DFT results

A (100) thin film of Co2 Ru1 (about 9 Å thick ({10-12} on the underlying hexagonal axes), with Ir for the outermost Co) was studied in LDA, where its near-Fermi-level density of states (DOS, window half-width ≈ 0.2 eV) equals 1.508 states/eV per atom, its electron spin polarization in an energy window around E_F equals -9.29 % and its largest local magnetic moment (spin contribution) equals 1.344 Bohr magnetons. Sn4SiGe3O16 (Imm2) was studied in PBE, where its hole eff. mass (directional harmonic avg.) equals 1.539 mₑ and its highest zone-center phonon frequency of the computed cell equals 788.7 cm-1. A titanium atom occupying a manganese lattice site (next to 4 Ni and 8 Pd) in tetragonal Mn2 Ni3 Pd3 (P-4m2) (1 in 8) was studied in PBE, where its ΔE_sub equals -1.56 eV. Within PBEsol, the (001) surface of θ-Al2O3 (C2/m) (21.9 Å film) is found to have a conduction band minimum below the vacuum level of 3.76 eV. In experiments on Al2O3 (amorphous), the electron affinity is 3 eV. an iridium(110) slab (8.2 Å film) was studied in PBE, where its average distance from each atom to its closest neighbor equals 2.626 Å, its z_max − z_min of the slab's atomic positions equals 6.559 Å and its shortest interatomic distance equals 2.610 Å. Within PBEsol, trigonal Al3 As6 Ga1 In5 Sb3 (P31m) is found to have an alloy formation enthalpy from the P3m1 parent compounds Ga2AlSbAs2 and In2AlSbAs2 of -4.229 meV atom⁻¹. Neutral tellurium on the platinum site in maslovite (PtBiTe) (24-atom cell, from the pure elements) was studied in PET-OMAD-S (machine-learned potential), where its defect formation enthalpy ΔH_f equals 2.19 eV. Within PBEsol, a substitutional antimony impurity in rhombohedral bismuth (R-3m) (3.12% Sb) is found to have a near-Fermi-level density of states (DOS, window half-width ≈ 0.4 eV) of 0.287 states/eV per atom. Within PBE, neutral copper at an interstitial site in monoclinic aluminum sulfide (Cc) (30-atom cell, S-rich) is found to have a defect formation enthalpy ΔH_f of 1.91 eV. The neutral carbon vacancy (site 1 of 5) in 15R-silicon carbide (40-atom cell, Si-rich) was studied in LDA, where its defect formation enthalpy ΔH_f equals 3.51 eV. A sheet of GaSe (P-6m2) (1 layer) was studied in PBE+D3(BJ), where its ionization energy equals 5.86 eV. In experiments on GaSe (P-6m2), the ionisation energy is 5.4 eV (ultraviolet photoemission in ultrahigh vacuum). The (11-20) surface of VNbN2 (P3m1) (7.8 Å film) was studied in PBEsol, where its near-Fermi-level density of states (DOS, window half-width ≈ 0.2 eV) equals 0.562 states/eV per atom. Within PBEsol, orthorhombic Co4 Ge3 Hf1 Si1 Zr1 (Amm2) is found to have a near-Fermi-level density of states (DOS, window half-width ≈ 0.4 eV) of 0.661 states/eV per atom and an alloy formation enthalpy from the Cmmm parent compounds Co4HfZrSi4 and Co4HfZrGe4 of 0.5 meV atom⁻¹. A freestanding sheet of monoclinic Se3 Te1 W2 (C2/m) (1 layer) was studied in PET-MAD-S 1.6+D3(BJ) (machine-learned potential), where its formation energy equals -0.39 eV/atom. Within r2SCAN, wurtzite indium phosphide is found to have a lattice constant a of 4.170 Å and a c-axis lattice parameter of 6.843 Å. Experiment gives InP (P63mc) a = 4.142, c = 6.801 Å (nanostructure, X-ray diffraction). an orthorhombic Ni1 Pt1 Si2(010) slab (Pmc21) (5.8 Å film) was studied in PBEsol, where its near-Fermi-level density of states (DOS, window half-width ≈ 0.2 eV) equals 0.603 states/eV per atom. The neutral nickel vacancy (site 1 of 2) in δ-dinickel silicide (24-atom cell, Si-rich) was studied in r2SCAN (remark: doubtful: it includes the strain energy of another functional's geometry), where its defect formation enthalpy ΔH_f equals 0.40 eV. a cesium tin(IV) iodide double perovskite(111) slab (13.9 Å film) was studied in PBE0@PBE, where its ionization energy equals 6.80 eV. When Cs2SnI6 (Fm-3m) is measured, the ionisation energy is 5.92 eV (approximate value, X-ray photoelectron spectroscopy). Within PET-OMat-S+D3(BJ) (machine-learned potential), an orthorhombic zinc monoantimonide(010) slab (Pbca) (3.8 Å film) is found to have an E_surf of 0.53 J/m². The (110) surface of K (Im-3m) (14.9 Å film) was studied in PET-MAD-S 1.6 (machine-learned potential), where its E_surf equals 0.11 J/m². When K (Im-3m) is measured, the mean surface energy is 0.12 J/m². an orthorhombic Cu2 Ni1(010) slab (Immm) (3.6 Å film) was studied in MEAM (force field), where its E_surf equals 1.49 J/m². Within PW91, tetragonal Cs2 H1 K1 Te1 (P4/mmm) (remark: doubtful: it includes the strain energy of another functional's geometry) is found to have an alloy formation enthalpy from the Pm-3m parent compounds K3TeH and Cs3TeH of 26.25 meV atom⁻¹. Within PBEsol, a sheet of HfSn2S5Se is found to have an ionization energy of 6.18 eV. Within vdW-DF2, a freestanding sheet of r-boron nitride (R3m) (1 layer) is found to have a cleavage energy of 0.40 J/m². Within PBEsol, Zn2Sn2GeO8 (C2/m) is found to have a shortest interatomic distance of 1.880 Å. The (10-10) surface of wurtzite AlP (P63mc) (16.7 Å film) was studied in LDA, where its E_surf equals 0.96 J/m². an orthorhombic C1 N2 Ti3(001) slab (Immm) (18.2 Å film) was studied in PBE, where its E_surf equals 2.59 J/m². A neutral Pt vacancy (site 3 of 3) in a sheet of Pt4SSe7 (24-atom cell, from the pure elements) was studied in r2SCAN (remark: doubtful: it includes the strain energy of another functional's geometry), where its defect formation enthalpy ΔH_f equals 3.89 eV. rhombohedral O6 Si1 Sn1 Zn2 (R3) was studied in PBEsol, where its density ρ equals 6.089 g/cm3, its average distance from each atom to its closest neighbor equals 1.876 Å, its lattice constant a equals 5.078 Å, its c-axis lattice parameter equals 13.69 Å, its Sn–neighbour distance averaged over the 6 closest atoms equals 2.068 Å and its Si–neighbour distance averaged over the 6 closest atoms equals 1.821 Å. orthorhombic lithium orthosilicate (Cmcm) was studied in MACE-MPA-0 (machine-learned potential), where its bulk modulus K equals 88 GPa. Within r2SCAN, the neutral tin vacancy (next to 3 Ge and 1 Si) in monoclinic Ge3 Si4 Sn3 (Cm) (30-atom cell) (remark: doubtful: the moment doesn't fit the electron count, so bands are partly filled on this k-mesh) is found to have a calculated HOMO-LUMO gap of 0.000 eV. ε-Ag3Sn was studied in PBEsol, where its near-Fermi-level density of states (DOS, window half-width ≈ 0.4 eV) equals 0.268 states/eV per atom.